First-principles data

manganese antimonate (space group P3̄1m), (112̄0) face, 5.2 Å thick
functional: HSE12s
remark: doubtful: the cell's symmetry or starting geometry may have kept it from a lower structure
ionization energy: 6.7 eV

KAgSe (space group P4/nmm), (100) face, 13.3 Å thick
functional: GGA-PBEsol
ionization energy: 3.5 eV

C₂N₂H₅Cl (space group Cmc2₁), two-dimensional (2D) nanosheet, thickness of 2 layers
functional: rSCAN
remark: doubtful
ionization energy: 7.8 eV

strontium peroxide (space group C2/c), (010) face, 7.6 Å thick
functional: r2SCAN+rVV10
ionization energy: 3.9 eV

SrSn₂Te₃ (space group Pmc2₁), (110) face, 4.0 Å thick
functional: GGA-PBEsol
ionization energy: 5.0 eV

Ga₃AlN₂As₂ (space group Cm), (010) face, 5.3 Å thick
functional: GGA-PBEsol
ionization energy: 5.1 eV

Sb6STe8, neutral Te vacancy (site 2 of 3) in a sheet, 30-atom cell
functional: HSEsol
remark: doubtful
ionization energy: 5.4 eV

SnGeO₄ (space group C2/m), (001) face, 14.8 Å thick
functional: HSE12
ionization energy: 9.9 eV

AlBAs₂ (space group R3m), (112̄0) face, 7.3 Å thick
functional: GGA-PBEsol
ionization energy: 5.2 eV

AgCuIn₂Se₄ (space group I4̄2m), (100) face, 11.8 Å thick
functional: r²SCAN
ionization energy: 5.7 eV

radium oxide (space group Fm3̄m), (110) face, 4.0 Å thick
functional: HSE
ionization energy: 3.6 eV

SnI2 (space group C2/m), sheet, 1 layer
functional: HSE
ionization energy: 6.3 eV
lab value: SnI2 (C2/m): ionisation energy = 5.64 eV (film, UPS)

Bi₄S₅Se (space group C2/m), (010) face, 4.0 Å thick
functional: GGA-PBEsol
ionization energy: 5.4 eV

LiNbO3-type magnesium metastannate, (112̄0) face, 10.5 Å thick
functional: GGA-PBEsol
ionization energy: 6.8 eV

Rb3CrH6 (space group Fm-3m), (110) surface, 12.3 Å film
functional: HSE
ionization energy: 4.9 eV

HfZr₂S₃Se₃ (space group Cm), two-dimensional (2D) nanosheet, thickness of 2 layers
functional: HSE06+D3(BJ)
remark: doubtful
ionization energy: 6.3 eV